We ran r2SCAN+rVV10 on a Co$_\text{Bi}$ center (site 1 of 5) in trigonal Bi$_5$SbSe$_3$Te$_3$ (P3m1, #156) (6.67% Co doping) (remark: doubtful) and found that its calculated energy of the lowest unoccupied state relative to the highest occupied state is 0.021 eV.

When hexagonal LaRu$_3$B$_2$ (P6/mmm, #191) is calculated with MACE-MPA-0 (machine-learned potential), the atomic volume is 14.0 Å^3/atom. Experimentally, it has a volume of 13.63 Å³/atom (diffraction).

We ran DFT (PBE) on tetragonal Hf$_4$Si$_4$P$_2$ICl (I4mm, #107) and found that its density of states within about 0.4 eV of the Fermi energy is 0.238 states/eV per atom.

We ran r2SCANh on the (010) face of monoclinic TaVO$_5$ (P2$_1$/m, #11) (film 3.7 angstroms in thickness) and found that its calculated lowest direct bandgap is 3.147 eV.

When Cs4Cd3PbBr12 (Im-3m) is calculated with PET-OMat-S (machine-learned potential), the Hill-averaged shear modulus G$_H$ is 9.37 GPa, the VRH Young's modulus is 24.66 GPa, the highest zone-center phonon frequency of the computed cell is 158.6 cm-1, the excess enthalpy over a mechanical mixture of Pm$\bar{3}$m CsPbBr$_3$ and Pm$\bar{3}$m CsCdBr$_3$ is -0.264 meV/atom, the Voigt-Reuss-Hill Poisson ratio ν$_{VRH}$ is 0.316 and the speed of sound (longitudinal, polycrystalline) is 2.775 km s⁻¹.

We ran DFT (PBEsol) on a Ti$_\text{W}$ center (next to 2 C and 4 N) in monoclinic Nb$_2$W$_2$CN$_3$ (Pm, #6) (substituted fraction x = 1/6) and found that its density of states within about 0.4 eV of the Fermi energy is 0.113 states/eV per atom.

When a (100)-oriented film of GaAl$_2$As$_3$ (parent-cubic {110} orientation, thickness of about 8 Å, with replacement of the outermost arsenic by phosphorus) is calculated with DFT (PBE), the EA is 4.19 eV.

We ran DFT (PBE) on a Sn$_\text{Ga}$ center in trigonal GaAlNAs (P3m1, #156) (substituted fraction x = 1/9) and found that its density of states within about 0.4 eV of the Fermi energy is 0.162 states/eV per atom.

We ran SevenNet-0 (machine-learned potential) on orthorhombic ordered Hf$_{0.75}$Zr$_{0.25}$Al$_3$ (Amm2, #38) and found that its atomic volume is 17.3 Å^3/atom.

We ran HSE03 on a Te$_\text{Ga}^{×}$ center (site 3 of 3) in a sheet of gallium monotelluride (36 atoms/cell) (remark: doubtful) and found that its E$_{vac}$ − E$_{VBM}$ is 5.07 eV.

When beta-titanium(III) bromide is calculated with DFT (PBE), the density of states within about 0.4 eV of the Fermi energy is 0.505 states/eV per atom, the spin polarisation near the Fermi level is 22.68 % and the largest on-site spin moment is 0.107 μ_B.

When monoclinic Ta$_3$GeSi$_5$ (C2, #5) is calculated with PET-OMat-S (machine-learned potential) (remark: without LO-TO splitting), the highest Γ-point phonon frequency is 395 cm-1.

We ran DFT (PBE) on hexagonal ordered Ta$_{0.5}$Nb$_{0.5}$C (P$\bar{6}$m2, #187) and found that its density of states within about 0.4 eV of the Fermi energy is 0.374 states/eV per atom.

When an atomically thin sheet of 1T-SnSSe (layer count 1) is calculated with DFT-LDA (remark: doubtful), the E$_{vac}$ − E$_{VBM}$ is 6.19 eV.

We ran HSE06@PBE on the (010) face of orthorhombic ditantalum pentoxide (Pmmn, #59) (film 13.0 angstroms in thickness) and found that its E$_{vac}$ − E$_{VBM}$ is 6.81 eV.

When the (100) surface of LaFe2Si2 (I4/mmm) (4.1 Å film) is calculated with DFT (PBE) (remark: doubtful), the density of states within about 0.2 eV of the Fermi energy is 1.434 states/eV per atom.

When tetragonal SrCdGeTe$_4$ (P$\bar{4}$2m, #111) is calculated with PET-OMat-S+D3(BJ) (machine-learned potential) (remark: without LO-TO splitting), the highest Γ-point phonon frequency is 223 cm-1.

We ran MACE-MPA-0 (machine-learned potential) on a Ti$_\text{W}^{×}$ center in orthorhombic TiWN$_2$ (Pmm2, #25) (32-atom supercell, referenced to the pure elements) and found that its E$_{form}$ is -2.28 eV.

When the (110) face of tetragonal RuCoAl$_2$ (P4/mmm, #123) (film 8.2 angstroms in thickness) is calculated with DFT (PBE) (remark: doubtful: it includes the strain energy of another functional's geometry), the surface energy per unit area is 2.17 J/m2.

When orthorhombic ordered Hf$_{0.25}$Zr$_{0.75}$N (Pmmm, #47) is calculated with SCAN (remark: doubtful: it includes the strain energy of another functional's geometry), the formation energy is -1.99 eV/atom.

We ran PET-MAD-S 1.6 (machine-learned potential) on an atomically thin sheet of rhombohedral Bi$_3$Se$_4$ (R$\bar{3}$m, #166) (layer count 1) (remark: doubtful: it includes the strain energy of another functional's geometry) and found that its formation energy is -0.33 eV/atom.

We ran PBE+D3(BJ) on monoclinic BiInSb$_2$Te$_6$ (Cm, #8) and found that its formation energy is -0.18 eV/atom.

When a Pb$_\text{Al}$ center (next to 1 As and 3 P) in orthorhombic ordered AlP$_{0.75}$As$_{0.25}$ (Amm2, #38) (substituted fraction x = 1/16) is calculated with DFT-LDA (remark: doubtful: it includes the strain energy of another functional's geometry), the energy of substitution is 2.40 eV.

We ran DFT (PBE) on the (110) surface of tetragonal LaC2 (I4/mmm) (11.2 Å film) and found that its surface energy per unit area is 0.55 J/m2.